Computed values

antifluorite Rh2P, constrained to the Rh2As lattice / GGA-PBEsol / elastic stiffness coefficient c44: 31.06 GPa / Poisson's ratio (Hill): 0.319 / v_L (polycrystal): 5.161 km/s / aggregate shear-wave velocity V_S: 2.661 km/s / Debye temperature derived from elastic moduli: 357.0 K
CdMgPt4 (space group P-6) / SevenNet-0 (machine-learned potential) / elastic stiffness coefficient c44: 24.85 GPa / Poisson's ratio (Hill): 0.410 / v_L (polycrystal): 3.573 km/s / aggregate shear-wave velocity V_S: 1.395 km/s / Debye temperature derived from elastic moduli: 185.0 K
Zn2NiO3 (space group P-3m1, No. 164) / PET-OMat-S (machine-learned potential) / elastic stiffness coefficient c44: 58.91 GPa / max. Γ phonon freq. (computed cell): 505.4 1/cm / Poisson's ratio (Hill): 0.330 / v_L (polycrystal): 6.285 km/s / aggregate shear-wave velocity V_S: 3.167 km/s / Debye temperature derived from elastic moduli: 492.0 K
WP (space group I41md) / DFT-LDA (remark: doubtful: differences from other cells or methods may come from unequal k-meshes, smearings or other settings) / elastic stiffness coefficient c44: 117.3 GPa / Poisson's ratio (Hill): 0.297 / v_L (polycrystal): 5.887 km/s / aggregate shear-wave velocity V_S: 3.164 km/s / Debye temperature derived from elastic moduli: 434.7 K; vs expt.: WP (Pnma): Debye temperature 472 K (single crystal, calorimetric, low-temperature specific heat)
PbSi3C4 (space group P3m1, No. 156) / PET-OMat-S+D3(BJ) (machine-learned potential) / elastic stiffness coefficient c44: 98.25 GPa
wurtzite CdS (space group P6_3mc, No. 186) / MACE-MPA-0 (machine-learned potential) / elastic stiffness coefficient c44: 12.80 GPa / Poisson's ratio (Hill): 0.368 / v_L (polycrystal): 3.940 km/s / aggregate shear-wave velocity V_S: 1.798 km/s / Debye temperature derived from elastic moduli: 202.8 K; vs expt.: C44 15.04 GPa (wurtzite), Poisson's ratio 0.364 (isotropic average of measured elastic constants), longitudinal speed of sound 4.24 km/s (wurtzite), transverse speed of sound 1.84 km/s (wurtzite), Debye temperature 219 K (wurtzite, 0 K)
NiAg (space group R-3m, No. 166) / MACE-MPA-0 (machine-learned potential) / elastic stiffness coefficient c44: 41.13 GPa / Poisson's ratio (Hill): 0.326 / v_L (polycrystal): 4.433 km/s / aggregate shear-wave velocity V_S: 2.254 km/s / Debye temperature derived from elastic moduli: 308.2 K
Sc2Y2AlN5 (space group R3m, No. 160) / MACE-MPA-0 (machine-learned potential) / elastic stiffness coefficient c44: 119.7 GPa / Poisson's ratio (Hill): 0.237 / v_L (polycrystal): 8.298 km/s / aggregate shear-wave velocity V_S: 4.870 km/s / Debye temperature derived from elastic moduli: 698.5 K